Computed values

r2SCAN+U gives Cr₂SiO₄ (chromium(II) orthosilicate) (Fddd, orthorhombic) a magnetisation of 0.00 T and a lead of parallel spins over the best other order of -144.3 meV per magnetic atom.
r²SCAN predicts that ScNiAl (P-62m, hexagonal) (no spin) has a formation energy of -0.64 eV per atom.
r²SCAN gives HfPdSb (Pnma, orthorhombic) a calculated band gap of 0.00 eV.
GW (G₀W₀@r2SCAN) predicts that PbHfO₃ (lead hafnate) (R3c, rhombohedral) (start: r²SCAN) has a calculated band gap of 4.46 eV. Experiment gives PbHfO3 (perovskite, Pbam) a band gap of 3.4 eV (optical measurement).
HSE06 gives Li₆LuSb₃ (R-3m, rhombohedral) a calculated least direct gap of 1.49 eV.
r2SCANh predicts that SrAlGeH (P-3m1, trigonal) has a formation energy of -0.61 eV per atom.
r²SCAN predicts that Re₂SiC₂ (I4/mmm, tetragonal) has a density of 13.14 g/cm³, an energy above competing phases of 742 meV/atom, a cohesive energy of 6.42 eV/atom and a states at Fermi level of 0.23 per eV per atom.
PBE+D3 gives (S₄N₄)(SF₂)₄ (I-4, tetragonal) a density of 2.14 g/cm³.
PBE predicts that NaGdAu₂Ge₂ (P-3m1, trigonal) has a formation energy of -0.52 eV per atom.
r2SCAN+U gives usovite-type Ba₂CaCuFe₂F₁₄ a formation energy of -3.28 eV per atom.
r2SCANh predicts that Li₂CdGeO₄ (I-42m, tetragonal) has a net magnetic moment of 0.00 μB per atom.
PBE predicts that Rb2AgTaSe4 (Fddd) has a formation energy of -0.88 eV per atom.
r²SCAN predicts that 1144-type RbSrFe₄As₄ has a bulk modulus of 44 GPa.
r²SCAN predicts that Cs₂Ti₂O₅ (cesium dititanate) (C2/m, monoclinic) has a density of 4.54 g/cm³ and an energy above competing phases of -16 meV/atom.
rev-vdW-DF2 gives KTiCl₃ (P6₃/mmc, hexagonal) (remark: the magnetic order is undecided) a net magnetic moment of 0.00 μB per atom.
r2SCAN+rVV10 predicts that KCuSe (P6₃/mmc, hexagonal) has a formation energy of -0.80 eV per atom.